First-principles data

AFQMC on the volume (against r2SCAN+rVV10) run on ZnCO3·5H2O in #1 finished: volume correction ΔV/V from AFQMC = 3.5 %
r2SCAN+rVV10 run on Mo5NiP2 in #81 finished: atomic volume = 14 A^3/atom
r2SCAN+rVV10 run on Ag2InSbO6 in #15 finished: atomic volume = 13 A^3/atom
diffusion Monte Carlo on cohesion (with LDA's fixed nodes) run on TeSeO6 in #148 finished: DMC cohesive energy = 3.05 eV atom⁻¹
r2SCAN run on FeAlSi in #129 finished: G-modulus = 87 GPa, Young's modulus E = 214 GPa
r2SCAN run on In2RuO5 in #2 finished: net magnetic moment μ = 0.0 μB per atom
r2SCAN+rVV10 run on Co2Au2Se5 in C2/m finished: net magnetic moment μ = 0.0 μB per atom
r2SCAN+U run on Cu3FeSc4O9 in #187 finished: formation enthalpy = -2.7 eV atom⁻¹
r2SCAN run on SnGeP4 in Pbam finished: atomic volume = 24 A^3/atom
r2SCAN+rVV10 run on Ag2Ta2Se5 in P-1 finished: density = 8.06 g cm⁻³, energy relative to the most stable decomposition products = 21 meV per atom, cohesive energy = 4.70 eV atom⁻¹, electronic DOS g(E_F) = 0.21 per eV per atom
r2SCAN run on BeIn2GeSb4 in #82 finished: net magnetic moment μ = 0.0 μB per atom
r2SCAN run on MgGa2O2 in #156 finished: net magnetic moment μ = 0.0 μB per atom
r2SCAN run on MgNpRuO6 in #150 finished: formation enthalpy = -2.4 eV atom⁻¹
r2SCAN run on InTaF3 in P-1 finished: atomic volume = 18 A^3/atom
r2SCAN+U+rVV10 run on CdMnGeO4 in #91, (111) face finished: surface energy = 1.4 J/m²
AFQMC on cohesion (with the RPA's size correction) run on RbCl in Pm-3m finished: E_coh (AFQMC) = 3.33 eV atom⁻¹, correlation fraction of the cohesive energy (E_coh^corr/E_coh) = 28 % [observed: RbCl (Fm-3m): cohesive energy 639 kJ/mol (heats of formation)]
r2SCAN run on TiCr2Ir3 in #123 finished: largest local moment = 2.89 μB, saturation magnetisation μ_0M_s = 0.47 T, absolute spin polarisation at the Fermi level = 7 %, energy by which FM order is favored over the best competing order = -91 meV per magnetic atom
r2SCAN run on TaPtCu in #40, (010) face finished: WF = 4.9 eV
r2SCAN run on MgCo in #227 finished: atomic volume = 15 A^3/atom [observed: volume 15.57 Å³/atom (diffraction)]
r2SCAN run on Nb2VMn6 in Cm, (101) surface finished: surface energy = 2.0 J/m²
r2SCAN run on ScZrMn3Ga in #186 finished: K_0 = 83 GPa
vdW-DF-cx run on Tl2Sb2SeS3 in P-1 finished: net magnetic moment μ = 0.0 μB per atom
r2SCAN+rVV10 run on B6As in #64 finished: net magnetic moment μ = 0.0 μB per atom
PET-MAD, harmonic, on a structure that the potential relaxed and DFT didn't run on Sc2SbTe5 in #12 finished: lowest Γ-point optical phonon frequency from a machine-learned potential (negative if imaginary) = 28 cm-1, highest Γ-point phonon frequency without LO-TO splitting (machine-learning potential) = 234 cm-1, minimum phonon frequency over cell-doubling q-points with a machine-learned interatomic potential (negative values denote imaginary frequencies) = 14 cm-1, largest imaginary phonon frequency from a machine-learning potential (given as negative, 0 if none) = 0 cm-1, highest phonon wavenumber calculated with a machine-learning force field = 237 cm-1, average vibrational frequency calculated with a machine-learned force field = 112 cm-1